Formula	Space group	Case	experimental value	Functional	Remark	Result
Mg6SeTe5	Cmmm	+1.6% biaxial strain in the (001) plane	-	DFT (LDA)	-	energy difference ΔE with respect to the unstrained lattice 4.325 meV atom⁻¹; mean in-plane stress σ_∥ (positive = tensile) 1.672 GPa
In2AsSb	P-4m2	at 4.5 GPa	-	RPBE	-	average volume per atom 31.5 Å^3/atom
CdSnO3	R32	-3% biaxial strain in the (11-20) plane	unstrained CdSnO3 (Pnma): band gap 3.0 eV (powder)	PBE0@PBE	-	calculated E_g^dir 2.796 eV
Al₃P₂As	Imm2	at the lattice parameters of Ga₃P₂As	-	HSE06@PBE	-	calculated band gap 2.12 eV
Ge5C7	P3m1	at 1 GPa	-	rVV10	-	DOS near E_F (about ±0.4 eV) 0.147 states/eV per atom
AlGaO3	R-3	-	AlGaO3 (alloy, R-3c): band gap 6.45 eV (film, XPS energy-loss onset)	DFT (LDA)	-	calculated E_g^dir 4.197 eV
Sn₃TiS₄Se₄	Cm	+1.5% uniaxial strain parallel to [100]	-	DFT-PBEsol	-	energy difference ΔE with respect to the unstrained lattice 0.830 meV atom⁻¹; uniaxial stress (tension positive) 0.783 GPa
Nowotny–Juza lithium zinc nitride	-	-	volume 9.67 Å³/atom (diffraction)	PBEsol+D3	-	average volume per atom 9.3 Å^3/atom
zirconium(IV) selenide	-	freestanding sheet	-	DFT (LDA)	-	calculated band gap 0.31 eV
W-Mo compound WMo₂	P3̄m1	-	-	DFT (LDA)	-	average volume per atom 15.2 Å^3/atom
barium manganese trioxide	R3m	-	BaMnO3 (β, hexagonal, P63/mmc): density 6.11 g/cm³ (X-ray density)	DFT-r2SCAN	-	lattice parameter a 5.666 Å; lattice parameter c 20.89 Å; density 6.182 g/cm^3; mean nearest-neighbour (NN) spacing 2.088 Å; minimum first-shell coordination distance d_min of Ba 2.833 Å; longest Ba bond length in the first coordination shell 2.945 Å
Mn-Fe-Co-Pd compound MnFeCo₃Pd₃	P4mm	-	-	PET-OMat-S (machine-learned potential)	-	lowest zone-center optical phonon frequency (negative if imaginary) 110.2 cm^-1
antifluorite dipotassium monoxide	-	-0.8% uniaxial strain parallel to [111]	-	PBE0@PBE	-	calculated E_g^dir 4.573 eV
AlGaMgO₄ (aluminum gallium magnesium oxide)	R3m	-	-	r2SCAN+D3(BJ)	-	calculated band gap 3.65 eV
Si₅C₃Ge₂	R3m	under an applied pressure of 2.5 GPa	-	DFT-PBEsol	-	DOS near E_F (about ±0.2 eV) 0.206 states/eV per atom
ScMgSe₂I	I4̄m2	under an applied pressure of 3 GPa	-	PET-OMAD-S+D3(BJ) (machine-learned potential)	without LO-TO splitting	highest-frequency Γ mode without LO–TO splitting 342 cm^-1